At the PBE+D3(BJ) level, bismuth sulphide (Bi$_2$S$_3$) (space group Pnma, #62) (+2% [010] uniaxial strain) shows a cell volume per atom of 24.4 Å^3/atom. Experimentally, unstrained Bi2S3 (Pnma) has a volume of 24.91 Å³/atom (diffraction). According to PBE+D3(BJ), NbPt$_2$Se$_6$ (space group C2/m, #12) has a cell volume per atom of 21.2 Å^3/atom. According to CHGNet 0.3.0+D3(BJ) (machine-learned potential), ordered In$_{0.5}$Al$_{0.5}$P (space group P3m1, #156) (+0.5% (0001) biaxial strain) has a cell volume per atom of 22.4 Å^3/atom. At the PBEsol level, In$_2$Al$_2$BAs$_5$ (space group Cm, #8) (-2% (001) biaxial strain) shows a cell volume per atom of 22.1 Å^3/atom. According to GFN1-xTB (tight binding), Ga$_2$Al$_3$P$_3$As$_2$ (space group Imm2, #44) has a cell volume per atom of 22.0 Å^3/atom. At the rev-vdW-DF2 level, MgGeO$_2$ (space group P4/nmm, #129) shows a cell volume per atom of 13.5 Å^3/atom. At the PBE+U level, PdMnO$_3$ (space group Pmma, #51) shows a cell volume per atom of 11.6 Å^3/atom. At the PBEsol level, BaPbHf$_2$O$_6$ (space group P4/mmm, #123) shows a cell volume per atom of 14.2 Å^3/atom. According to PBEsol, MoFeIr$_2$B$_2$ (space group Pmn2$_1$, #31) has a cell volume per atom of 11.3 Å^3/atom. According to rigid-ion Morse (force field), BaSr$_2$Ti$_3$O$_9$ (space group P$\bar{3}$m1, #164) has a cell volume per atom of 12.3 Å^3/atom. At the PBE+D3(BJ) level, MoSSe (space group P$\bar{6}$m2, #187) (-0.5% [0001] uniaxial strain) shows a cell volume per atom of 18.3 Å^3/atom. At the PBE+D3 level, InAlAsSb (space group P3m1, #156) shows a cell volume per atom of 28.9 Å^3/atom. According to PBEsol, hexagonal iron monogermanide (in the ferromagnetic phase) has a cell volume per atom of 13.9 Å^3/atom. When FeGe (P213) is measured, the volume is 12.89 Å³/atom (diffraction). According to PBE, Ba$_2$SrZr$_3$O$_9$ (space group Pmm2, #25) has a cell volume per atom of 14.9 Å^3/atom. According to r2SCAN, RuCuAl$_4$ (space group P4/nmm, #129) (+2% (001) biaxial strain) has a cell volume per atom of 16.6 Å^3/atom. According to PET-MAD-S 1.6 (machine-learned potential), ordered PdSe$_{0.5}$Te$_{0.5}$ (space group P$\bar{6}$m2, #187) has a cell volume per atom of 20.3 Å^3/atom. According to PBE+D3(BJ), TaWS$_4$ (space group P$\bar{6}$m2, #187) has a cell volume per atom of 18.1 Å^3/atom. According to r2SCAN, K$_6$Si$_2$O$_7$ (space group P2$_1$/c, #14) (+3% (100) biaxial strain) has a cell volume per atom of 17.6 Å^3/atom. As measured, unstrained K6Si2O7 (P21/c) has a volume of 17.05 Å³/atom (diffraction). According to PET-OMAD-S (machine-learned potential), KSrHfBiO6 (space group F-43m) (+0.75% biaxial strain in the (001) plane) has a cell volume per atom of 14.2 Å^3/atom. At the PBE level, SnGeSiO$_6$ (space group P2, #3) shows a cell volume per atom of 17.7 Å^3/atom. According to PBEsol, LiHfZr2 (space group Pmm2) (+1.5% uniaxial strain along [001]) has a cell volume per atom of 21.0 Å^3/atom. At the PET-OMat-S (machine-learned potential) level, CdFeO$_2$ (space group Pmmm, #47) (remark: doubtful) shows a cell volume per atom of 12.3 Å^3/atom. According to LDA, ZrNbO$_4$ (space group P4/mmm, #123) (+1.6% [001] uniaxial strain) has a cell volume per atom of 10.4 Å^3/atom. At the PBE level, BaAg$_2$Se$_2$ (space group P$\bar{3}$m1, #164) shows a cell volume per atom of 27.7 Å^3/atom.